* orthorhombic ordered Cd0.25Hg0.75Se0.25Te0.75 in Amm2: PBEsol+D3(BJ) volume 32 Å³/atom
* Be2Si2P3Bi in C2: N12 volume 18 Å³/atom
* 3C-AlN, +3.38% [110]/[001] shear strain: evGW@r²SCAN calculated smallest direct gap 6.598 eV; vs lab value: AlN (F-43m): smallest direct gap = 5.93 eV (film, spectroscopic ellipsometry)
* BaZrAs2O8 in P-3m1: PBEsol0 volume 16 Å³/atom
* InGa5NPSb4 in Pmm2: optB88-vdW (remark: doubtful: it includes the strain energy of another functional's geometry) energy of formation -0.1 eV/atom
* tetragonal Lu3ScS4F4 in I4mm: r2SCAN highest zone-centre vibration of the computed cell 405.7 cm⁻¹, energy of mixing from ScSF and LuSF in the P4/nmm structure 8.576 meV/atom
* Cu2GaAlTe4 in I-42m: r2SCAN mean electron mass 0.20 m_e
* scheelite-type BaMoO4 in I4_1/a: WC volume 16 Å³/atom; vs lab value: volume = 16.67 Å³/atom (298 K, diffraction)
* tetragonal AuPd4 in I4/mmm: PBEsol (remark: doubtful: the cell is unstable against strain in DFT) elastic constant C11 183.0 GPa, elastic constant C12 206.9 GPa, elastic constant C13 181.4 GPa, elastic constant C33 236.9 GPa, elastic constant C44 81.41 GPa
* Sc2SnSb in R-3m: MACE-MPA-0 (machine-learned potential) volume 25 Å³/atom
* orthorhombic Nb5Pt3 in Cmmm: HSE06 bulk modulus 228 GPa
* cubic MgHfPd2 in Fm-3m, +2% equibiaxial strain in (111): PBEsol+DMFT largest lasting moment of a d shell in the paramagnet 0.015 μB, largest instantaneous moment of a d shell 0.713 μB, mass enhancement of the quasiparticles 1.007
* tetragonal NiAl4Ga in P4/mmm: r2SCAN volume 16 Å³/atom
* trigonal VMoN in P31m: r2SCAN phonon-limited resistivity at 300 K 65 μΩ cm
* tetragonal ordered Cd0.25Zn0.75Se in P-4m2, +1.5% equibiaxial strain in (110): LDA (remark: without LO-TO splitting) top optical phonon 236 cm-1
* monoclinic ordered Mg0.75Zn0.25Se in Cm: LDA energy of formation -1.0 eV/atom